We ran PBEsol on FeSi-type GeRu ((111) biaxial strain, ε∥ = +2.25%, ε⊥ = 0) (remark: doubtful: the gap is so narrow that the bands may be crossed or inverted) and found that its calculated bandgap energy is 0.09 eV. In experiments on unstrained GeRu (B20 cubic, P213), the band gap is 0.15 eV (ceramic, electrical resistivity).
When B4N2PAs (R3m) is calculated with PBEsol, the N(E) within ~0.2 eV of EF is 0.048 states/eV per atom, the G_Hill is 134.6 GPa, the isotropic Young's modulus in the Voigt–Reuss–Hill (VRH) scheme is 331.5 GPa, the second-order elastic constant C11 is 338.4 GPa, the second-order elastic constant C12 is 129.9 GPa and the second-order elastic constant C13 is 95.98 GPa.
When GaAl2BAs4 (Pmm2) is calculated with PBEsol, the lowest zone-center optical phonon frequency (negative if imaginary) is 69.33 1/cm.
We ran HSE06 on CdO6SnZn3 (R3m) and found that its calculated bandgap energy is 1.48 eV.